Q: What does PBEsol give for xenotime-type LuPO4?
A: The heat of formation is -3.10 eV per atom.
When it is measured, the formation enthalpy is -1956 kJ/mol, or -3.378 eV/atom (powder, 298.15 K, oxide-melt solution calorimetry).

Task: estimate the B3LYP result for Lu3NbO7 (Cmcm, No. 63) (in the unit cell of La3NbO7).
Answer: theoretical minimum direct band gap 4.554 eV
As measured, unstrained Lu3NbO7 (alloy, Fm-3m) has a band gap of 3.8 eV (absorption edge in optical transmission).

Q: What does GW (G0W0@PBEsol) give for AgAlO2 (Pna21) (+1.5% uniaxial strain along [001])?
A: The theoretical minimum direct band gap is 2.450 eV.

Task: estimate the r2SCAN result for HfTaGa (P4/nmm, No. 129).
Answer: (ρλ)_c 21.71 10⁻¹⁶ Ω m²

Task: estimate the r2SCAN result for Sc3RuAl2 (P4/mmm, No. 123).
Answer: mean atomic volume 18.3 Å³ per atom

Task: estimate the B3LYP result for SrO (P42/mnm, No. 136) (in the unit cell of BaO).
Answer: theoretical E_g 3.72 eV
Experimentally, unstrained SrO (Fm-3m) has a band gap of 5.7 eV.

Task: estimate the r2SCAN result for Cr3Al (Fm-3m, No. 225) (in the unit cell of Co3Al) (remark: doubtful).
Answer: theoretical E_g 0.00 eV

Q: What does PBEsol give for Na2S3 (Fdd2)?
A: The mean atomic volume is 24.8 Å³ per atom.

Q: What does PBEsol+D3(BJ) give for Cu2GeS2Te (Imm2, No. 44)?
A: The frequency of the lowest Γ-point optical mode (negative values denote imaginary frequencies) is 49.27 cm^-1.

Q: What does PBEsol give for LuRhF6 (R-3, No. 148) (remark: doubtful: two programs disagree under PBEsol)?
A: The mean atomic volume is 15.0 Å³ per atom.

Task: estimate the r2SCAN result for Ba2Zr2AsP (Imma).
Answer: crystal density 4.746 g cm⁻³, mean nearest-neighbour (NN) spacing 2.943 Å, a-axis lattice constant 6.026 Å, unit-cell edge length b 6.026 Å, lattice parameter c 21.70 Å and average distance from the Zr site to its 8 nearest neighbors 2.891 Å

Q: What does HISS give for Al2In2PAsSb2 (Cm, No. 8) (-1.5% uniaxial deformation along [100], cell otherwise fixed)?
A: The theoretical E_g is 0.86 eV.

Task: estimate the PBEsol result for Ga2Te5 (I4/m, No. 87) (+0.75% strain applied along the [100] axis).
Answer: elastic strain energy 0.135 meV/atom and uniaxial stress (+ tensile, − compressive) 0.338 GPa

Task: estimate the MACE-MPA-0 (machine-learned potential) result for Tl2BaSn2Te4 (C2/m) (-3% uniaxial strain along [010]).
Answer: mean atomic volume 37.7 Å³ per atom

Task: estimate the PET-OMat-S (machine-learned potential) result for Au3Sn6BiSb2 (C2/m, No. 12).
Answer: mean atomic volume 26.9 Å³ per atom

Q: What does HSE06 give for K3F2Br (Immm) (+4.5% uniaxial strain along [100])?
A: The frequency of the lowest Γ-point optical mode (negative values denote imaginary frequencies) is 44.12 cm^-1.

Q: What does SCAN give for K4Li4SeSTe2 (I4mm) (remark: doubtful: it includes the strain energy of another functional's geometry)?
A: The heat of formation is -1.30 eV per atom.

Q: What does HISS+SOC give for epsilon-TaN (P-62m, No. 189) (+1.6% biaxial (0001) strain at constant perpendicular cell length)?
A: The electronic DOS in a window of about ±0.2 eV centered on the Fermi energy is 0.064 states/eV per atom, the elastic strain energy is 14.86 meV/atom and the ⟨σ_∥⟩ (tension positive) is 12.93 GPa.

Q: What does DD-r²SCANH+SOC give for chalcopyrite ZnSnP2 (I-42d, No. 122) ((100) biaxial strain, ε = +2.4%)?
A: The theoretical minimum direct band gap is 1.395 eV.
Measurements on unstrained ZnSnP2 (I-42d) find a band gap of 1.45 eV (298 K).

Q: What does SevenNet-0 (machine-learned potential) give for CeNiAs (P63/mmc)?
A: The frequency of the lowest Γ-point optical mode (negative values denote imaginary frequencies) is 16.00 cm^-1.

Task: estimate the B1WC result for In3Al2AsSb4 (R3m, No. 160).
Answer: theoretical E_g 0.35 eV

Q: What does LDA give for MgBi2ZrO6 (R-3, No. 148)?
A: The heat of formation is -2.56 eV per atom.

Task: estimate the r2SCAN result for wakefieldite (YVO4).
Answer: frequency of the lowest Γ-point optical mode (negative values denote imaginary frequencies) 92.42 cm^-1, mean phonon thermal conductivity κ_ph at a temperature of 300 K 9.417 W/m-K, in-plane (⊥ c) lattice thermal conductivity at 300 K 8.258 W/m-K, κ_ph ∥ c at 300 K 11.73 W/m-K and κ_l,avg (300 K, no isotope scattering) 9.428 W/m-K
In the lab, it shows a thermal conductivity of 9.5 W/(m K) (single crystal, along c, undoped, approximate literature average) and a thermal conductivity of 8.9 W/(m K) (in the basal plane, 295 K, quasi-one-dimensional flash method).

Task: estimate the PBEsol result for ScGaO3 (R-3c, No. 167).
Answer: hole eff. mass (directional harmonic avg.) 1.117 m0

Q: What does LDA give for Cd3In2GaP3Se3 (Cm, No. 8)?
A: The mean atomic volume is 25.1 Å³ per atom.

Task: estimate the LDA result for CaPbF4 (P4/mmm, No. 123).
Answer: mean atomic volume 14.4 Å³ per atom

Task: estimate the LAK result for AgF (P63/mmc, No. 194) ((0001) biaxial strain, ε = -2.4%).
Answer: theoretical E_g 0.42 eV
In the lab, unstrained AgF (rocksalt, Fm-3m) shows a band gap of 2.8 eV (indirect).

Q: What does SevenNet-l3i5 (machine-learned potential) give for CaWO4 (I41/a, No. 88) (+1.5% strain applied along the [001] axis) (remark: without LO-TO splitting)?
A: The maximum zone-center phonon frequency (no LO-TO splitting) is 852 cm^-1.
Experimentally, unstrained CaWO4 (scheelite, I41/a) has a highest zone-centre phonon of 912 cm⁻¹ (single crystal, Raman, Ag mode).

Task: estimate the MACE-MPA-0 (machine-learned potential) result for Al3Rh3NiPd2Zn3 (Imm2) (remark: doubtful: the cell and its end members may not have kept one structure).
Answer: excess enthalpy over a mechanical mixture of F-43m AlRhPdZn and F-43m AlRhNiZn -0.431 meV/atom

Task: estimate the MACE-MPA-0 (machine-learned potential) result for ScNiGe (Pnma, No. 62).
Answer: mean atomic volume 15.6 Å³ per atom

Task: estimate the HSE06 result for AgMn2GaTe4 (I-42m, No. 121) (in the unit cell of AgZn2GaTe4).
Answer: largest local magnetic moment (spin contribution) 4.604 μ_B

Task: estimate the r2SCAN result for CdZn3Se2Te2 (P3m1, No. 156).
Answer: theoretical E_g 0.43 eV